Computed values

| Formula | Space group | System | Method | Remark | Result | measured |
|---|---|---|---|---|---|---|
| AlN | - | Cd_{Al} defect | r2SCAN meta-GGA | - | distance from the Cd atom to its nearest neighbour, N (charge 0) 2.13 Å; displacement of the Cd atom from the lattice site (charge 0) 0.05 Å; distance from the Cd atom to its nearest neighbour, N (charge -1) 2.17 Å; displacement of the Cd atom from the lattice site (charge -1) 0.03 Å | - |
| interstitial O in amorphous InGaZnO4 of low density (5.24 g/cm³) | - | at a site where it rests at charge 0 as a peroxide ion, with O bonded to Ga at 1.93 Å, In at 2.14 Å, and O bonded to In at 2.24 Å, Zn at 2.31 Å, In at 2.31 Å, Fermi level at the conduction band minimum, against ½O2 | HSE06 hybrid DFT | a learned potential made the glass; not checked against measurements, and a related check on crystals missed; a single hole may be bound too weakly; one site in one model | formation energy (charge -1) 0.53 eV | - |
| GeIr | #62 | lattice parameters b < a < c | r2SCAN meta-GGA | - | lattice constant a 5.566 Å; lattice constant b 3.583 Å; lattice constant c 6.274 Å | a = 5.605, b = 3.484, c = 6.296 Å (orthorhombic MnP-type, Pnma setting, single crystal X-ray diffraction, on the paper's own axes) |
| 9R Li | - | - | LAK | not checked against measurements | ballistic conductance per area (across the (0001) plane) 0.786 ×10¹⁵ S/m²; ballistic conductance per area (across the (10-10) plane) 0.752 ×10¹⁵ S/m²; ballistic conductance per area (across the (11-20) plane) 0.777 ×10¹⁵ S/m²; ballistic conductance per area (across the (10-11) plane) 0.752 ×10¹⁵ S/m²; ballistic conductance per area (mean over all planes) 0.759 ×10¹⁵ S/m² | - |
| monoclinic HfO₂ | - | Ag_{Hf} defect, charge -3, atom: Hf with 7 O at 1.93 to 2.33 Å, 3.9 Å from the defect | r2SCAN meta-GGA | - | Bader charge of Hf (ground state) 2.60 e; change in the Bader charge of Hf (from the perfect crystal) -0.05 e | - |
| (101) face of alpha-cristobalite SiO₂ carrying 4.9 hydroxyls per square nanometre as single silanols | - | Hf atom (in C3H11HfO3Si; bonded to 3 O, and to 2 O of the surface) of the adsorbed product of the step Hf-O-H* + SiMe3(NMe2) → Hf-O-SiMe3* + HNMe2 (earlier: HfCl4 binds at O-H and loses Cl as HCl, then H2O replaces the grafted group's Cl with OH, releasing HCl (three times)), coverage 0.61 × 10¹⁴ cm⁻² | PBEsol ΔSCF on r2SCAN+rVV10 geometries | its lab check passed, but had no case like this; its calibration, in a metal, may not carry over; the product may have lower forms; less sure for a transition metal in a compound | core-level Hf 4f7/2 binding energy (from the vacuum level of the adsorbate-free surface, calibrated to one measured line) 22.24 eV | - |
| diamond cubic Si | Fd-3m | interstitial Ca, charge +1, spin 1/2, about C3v symmetry, nucleus: Si with 4 Si at 2.35 to 2.36 Å, 4.56 Å from the atom with the most spin, mean of 3 alike | DD-PBE0 on HSE06 geometries | probably depends on the cell's size | net spin on the atom (in its Voronoi cell) 0.006 electrons | - |
| AlIr | #221 | randomly located hydrogen interstitial defects (H_i), concentration of 11.8 per 100 host sites, no thermal vibrations, isotropic average | LDA + Kubo-Greenwood on PBEsol geometries | not checked against measurements; over 15% unsure, as the sampled cells differ; spin-orbit coupling, which is left out, would probably raise it; a cell changed shape, which a film might not allow; not fully relaxed | residual resistivity 43.5 μΩ cm; residual resistivity per defect concentration 3.7 μΩ cm per % of sites | - |
| ligand-exchange pathway from NbI₅ + Zn(C₂H₅)₂ to Nb(C₂H₅)I₄ + Zn(C₂H₅)I in the gas phase | - | - | ωB97X-D3(BJ) | - | Nb-C distance (new bond in the first product) 2.15 Å; Nb-C Mayer bond order (new bond in the first product) 1.09; Hirshfeld charge on the Nb in the first product 0.54 e; Zn-I distance (new bond in the second product) 2.42 Å; Zn-I Mayer bond order (new bond in the second product) 1.10; Hirshfeld charge on the Zn in the second product 0.45 e | - |
| initially bare Ir(100), after adsorbing 20.4 H per nm² | - | 1.18 nm² cell | r2SCAN+rVV10 | this method missed its lab check on level shifts | work function 5.17 eV; change in work function from the unmodified surface -0.56 eV | - |
| gas-phase dissociative ionization e⁻ + SiH3(SMe) → SiH3⁺ + SMe + 2 e⁻ | - | - | CCSD(T)//ωB97X-D3(BJ) | not checked against measurements | thermochemical threshold energy at 0 K 11.65 eV | - |
| interstitial H in amorphous In-Ga-Zn oxide (In:Ga:Zn = 1:1:2) | - | charge -1, with H bonded to Ga at 1.56 Å, Zn at 2.06 Å, and 2.29 Å from the nearest O | r2SCAN meta-GGA | a learned potential made the glass; this method's wavenumbers just missed their lab check | highest harmonic wavenumber of H 1982 cm-1; Bader charge of H -0.42 e | - |
| electron-induced heterolytic cleavage TiF₄(OH₂) → TiF₃(OH₂)⁺ + F⁻ in the gas phase | - | - | ωB97M-V//ωB97X-D3(BJ) | not checked against measurements | thermochemical threshold energy at 0 K 9.60 eV | - |
| BN | #216 | O_{N} defect, charge -1, atom: B with 3 N at 1.53 Å and 1 B at 1.64 Å, 2.3 Å from the defect | r2SCAN ΔSCF | such values missed their lab check, which had only other elements | core-level B 1s binding-energy shift (relative to the perfect crystal) -2.97 eV; initial-state part of the B 1s shift (relative to the perfect crystal) -2.36 eV; final-state (screening) part of the B 1s shift (relative to the perfect crystal) -0.61 eV | - |
| rutile TiO2 with 1 Lu for Ti and 1 F for O in 8 formula units | - | lowest arrangement found, stress-free, space group Imm2, the ideal rutile cell's axes a ≤ b, single domain at 0 K and fixed strain | DFT-LDA | the same calculation in r2SCAN+rVV10 missed its lab check; undoped rutile TiO2 comes out much too soft | mean static permittivity 85.9; static permittivity along a 88.8; static permittivity along b 88.8; static permittivity along c 80.2 | - |
| gaseous AuH | - | name: gold monohydride | binary-encounter-Bethe (BEB) theory on Hartree-Fock orbitals with an ωB97M-V threshold | not checked against measurements; Hartree-Fock's electronic state may differ from DFT's | total electron-impact ionization cross section at 70 eV 6.36 Å²; total electron-impact ionization cross section at 100 eV 6.25 Å²; total electron-impact ionization cross section at 200 eV 5.13 Å²; total electron-impact ionization cross section at 500 eV 3.12 Å²; total electron-impact ionization cross section at 1000 eV 1.93 Å² | - |
| Ru | #194 | isolated 1.71 nm thick (0001) slab, 8-atomic-layer slab, ordered F adsorption on the top side at a coverage of 7.9 × 10¹⁴ atoms/cm², conduction along [112̄0] at 300 K | r2SCAN meta-GGA | not checked against measurements | ballistic conductance per width (Fermi level shifted by -0.2 eV) 28.3 G₀/nm; ballistic conductance per width (Fermi level shifted by -0.1 eV) 28.5 G₀/nm; ballistic conductance per width (Fermi level shifted by +0.1 eV) 28.7 G₀/nm; ballistic conductance per width (Fermi level shifted by +0.2 eV) 30.8 G₀/nm | - |
| Pt₂ScSi | #63 | at the r2SCAN equilibrium geometry, lattice constants ordered a < c < b | LAK | - | ballistic conductance per area (across the (001) plane) 0.269 ×10¹⁵ S/m²; ballistic conductance per area (across the (100) plane) 0.471 ×10¹⁵ S/m²; ballistic conductance per area (across the (010) plane) 0.234 ×10¹⁵ S/m²; ballistic conductance per area (across the (110) plane) 0.458 ×10¹⁵ S/m²; ballistic conductance per area (across the (101) plane) 0.423 ×10¹⁵ S/m²; ballistic conductance per area (across the (011) plane) 0.272 ×10¹⁵ S/m² | - |
| a-SiC:H with 42 at.% H (modeled as Si₄₀C₄₄H₆₀) | - | reaction Si-H + NH3 → Si-NH2 + H2 of one molecule with one Si-H bond, at one Si–H bond of length 1.49 Å chosen for a low saddle-point energy, with nearest neighbours 1 H and 3 C for the attacked atom and 1 Si for the leaving atom | transition-state theory on r2SCAN+rVV10 | not checked against measurements; the glass is a bond-switching model; the highest of 2 saddles; rough, as the saddle's unstable mode wasn't resolved; no tunnelling or back reaction | log10 of the prefactor in s⁻¹ (including the zero-point term, 25 °C) 10.7; log10 of the rate constant in s⁻¹ (once the molecule is beside the bond, 400 °C) 0.1; log10 of the rate per bond in s⁻¹ (in equilibrium with the gas at 1 bar, 400 °C) -3.4; log10 of the prefactor in s⁻¹ (including the zero-point term, 400 °C) 10.6; log10 of the rate constant in s⁻¹ (once the molecule is beside the bond, 900 °C) 4.5; log10 of the rate per bond in s⁻¹ (in equilibrium with the gas at 1 bar, 900 °C) 0.2 | - |
| Mo | Im-3m | step along [-111] on the (211) surface, unreconstructed, one layer high | DFT (PBEsol) | not checked against measurements; not resolved from the numerical error | step-step repulsion coefficient A (in an energy per length of A/w² for terraces of width w) -252 meV Å | - |
| W | #229 | isolated 0.67 nm thick (110) slab, 3-atomic-layer-thick film | RPBE on rescaled r2SCAN geometries | this method missed its lab check on elements' work functions | work function 4.72 eV | - |
| the aqueous cleavage of the In-P bond of In(OH)2(H2O)-PH2 (a cluster model of InP) by acetic acid | - | 3 further explicit waters, etchant at 1 mol/L, a path on which the metal first binds the new group | PBE0-D3(BJ)/SMD//B3LYP-D4 | this method missed its lab check; the metal has fewer neighbors than in many solids, so may react far more easily than its film; the metal may hold too few waters; ωB97M-V's barriers on metals are below measured ones | Gibbs energy barrier at 25 °C (largest rise from the reactants or any minimum reached first) 89.8 kJ/mol; log10 of the Eyring rate per bond in s⁻¹ (25 °C, 1 mol/L of etchant) -2.9 | - |
| gas-phase dissociative electron attachment e⁻ + La(tBu)Cl2 → La(tBu)Cl + Cl⁻ | - | - | r2SCAN-D4//ωB97X-D3(BJ) | not checked against measurements | thermochemical threshold energy at 0 K 1.77 eV | - |
| aluminum- and niobium-codoped HfO₂, space group Pbcn (No. 60), cation-site fractions 6.25% Al and 6.25% Nb | - | relaxed lattice parameters and positions (zero stress), one Hf₂₈Al₂Nb₂O₆₄ SQS, no configurational averaging | DFT-LDA | not checked against measurements | shortest edge of the pseudocubic cell 4.851 Å; middle edge of the pseudocubic cell 5.103 Å; longest edge of the pseudocubic cell 5.596 Å | - |